Calculated properties

Within PET-OMat-S (machine-learned potential), Co2Pd2Fe3Mn (P4mm) is found to have an enthalpy of formation of -0.05 eV per atom. Within GGA-PBE, matlockite-type BaFI (P4/nmm) (under uniaxial strain of -2.25% in the [110] direction) is found to have an average volume per atom of 31.2 A^3/atom. In experiments on unstrained BaFI (P4/nmm), the volume is 28.74 Å³/atom (diffraction).